Within SCAN+rVV10, Co2GaGe (space group #225) is found to have a magnetic moment of 0.37 μB per atom.
IrCu (space group #221) was studied in r2SCAN+SOC, where its magnetic moment equals 0.45 μB per atom.
CaMnIrGe2 (space group I-4m2) was studied in DFT (LDA), where its magnetic moment equals 0.49 μB per atom.
Within DFT-PBEsol, MnBi2O6 (space group #162) (in the unit cell of MgBi2O6) is found to have a magnetic moment of 0.27 μB per atom.
Within optB88-vdW, InTi4NiSe8 (space group #216) (in the unit cell of InCr4NiSe8) is found to have a magnetic moment of 0.13 μB per atom.
Within DFT-PBEsol, RuCo5Cu2 (space group Immm) (+1.5% shear strain between [001] and [100]) is found to have a magnetic moment of 1.03 μB per atom.
Fe3Sn (space group #223) was studied in PBEsol+SOC, where its magnetic moment equals 1.86 μB per atom. Experiment gives Fe3Sn (P63/mmc) a net moment of 1.7 μB/atom (at 2 K, by SQUID magnetometry, on a single crystal).
MnPd4Pt (space group #12) (ε_biax = +2% in the (001) plane) was studied in mTASK, where its magnetic moment equals 0.00 μB per atom.
CaCo2Ge2 (space group #139) (in the unit cell of CaCo2Sn2) was studied in HISS, where its magnetic moment equals 0.89 μB per atom.
Within DFT (LDA), FePt5 (space group #65) (ferromagnetic) is found to have a magnetic moment of 0.74 μB per atom.
KReBr6 (space group R-3) (-2% biaxial strain in the (0001) plane) was studied in DFT-r2SCAN, where its magnetic moment equals 0.25 μB per atom.
Within MS2, double perovskite Ba2MnMoO6 is found to have a magnetic moment of 0.50 μB per atom.
Within DFT (LDA), CrIr (space group P4/mmm) is found to have a magnetic moment of 0.00 μB per atom.
Within DFT (LDA), FeMnO3 (space group #11) (at a pressure of 8 GPa) is found to have a magnetic moment of 1.40 μB per atom.
Mn2CoSn (space group #216) (at a pressure of 15 GPa) was studied in LAK, where its magnetic moment equals 2.21 μB per atom. In the lab, Mn2CoSn (F-43m) at ambient pressure shows a saturation moment per atom of 0.745 μB (polycrystal, 5 K, SQUID).
MnFeS2 (space group P-4m2) (-1.5% biaxial strain in the (001) plane, other dimensions held) was studied in HSEsol (remark: not the ground state; doubtful), where its magnetic moment equals 0.25 μB per atom.
Ti2VTe4 (space group #2) (ε_biax = +0.8% in the (001) plane) was studied in DFT-PBEsol, where its magnetic moment equals 0.00 μB per atom.
Within PBEsol+SOC, Mn4FeAl5 (space group #123) is found to have a magnetic moment of 0.86 μB per atom.
PuIn2 (space group Fd-3m) was studied in DFT-PBEsol, where its magnetic moment equals 1.96 μB per atom.
Within DFT-HSE06, CuTa2O6 (space group Cmmm) is found to have a magnetic moment of 0.11 μB per atom.
Within DFT (LDA), Cd2In3MnS8 (space group #166) (in the unit cell of Mg2In3MnS8) is found to have a magnetic moment of 0.16 μB per atom.
Within DFT-PBEsol, LaFe4Al8 (space group I4/mmm) (at 5 GPa) is found to have a magnetic moment of 0.41 μB per atom.
Within r2SCAN+rVV10, ScCr2AlO6 (space group #146) is found to have a magnetic moment of 0.60 μB per atom.
Pt4Ni5 (space group #139) (+1.6% biaxial strain in (001), no Poisson relaxation) was studied in DFT-PBEsol, where its magnetic moment equals 0.52 μB per atom.